DFT results

[r2SCAN] Yb₄Ge₂O (space group I4/mmm) (remark: the magnetic order is undecided): net spin moment = 0.04 μ_B/atom
[r2SCAN] EuCoAl₃Si (space group Cmcm): net spin moment = 0.00 μ_B/atom
[r2SCAN+U] CrVO₄ (space group Cmm2): volume = 9.9 Å3/atom [measured: CrVO4 (Cmcm): volume 11.38 Å³/atom (diffraction)]
[r2SCAN] CsCuF₃ (space group I4/mcm): E_f = -2.34 eV per atom
[r2SCAN+rVV10] RhSbTe (space group P213): E_f = -0.57 eV per atom
[r2SCAN] NiH₂ (space group I4₁/amd): volume = 6.9 Å3/atom
[r2SCAN] Hg₃Te₂Cl₂ (space group I2₁3): net spin moment = 0.00 μ_B/atom
[r2SCAN] MgH₂ (space group Fd-3m): volume = 12.7 Å3/atom [measured: MgH2 (P42/mnm): volume 10.27 Å³/atom (diffraction)]
[r2SCAN] Ta₂W₂Re₃Ni₂ (space group I4/mmm): net spin moment = 0.00 μ_B/atom
[r2SCAN] CoHBO3 (space group P-1): highest magnetic moment on any atom = 2.53 Bohr magnetons, magnetization = 0.00 T, magnetic energy difference ΔE = E_other − EFM (lowest-energy other order) = -13.7 meV per magnetic atom
[r2SCAN] V2CN (space group R-3m), no spin: E_f = -0.86 eV per atom
[PBE] Ta₃RhB₄ (space group C2/m): density ρ = 13.05 g cm⁻³, E_hull (compound itself excluded from the hull) = 24 meV per atom, cohesive energy per atom = 7.59 eV per atom, density of states at the Fermi energy = 0.42 per eV per atom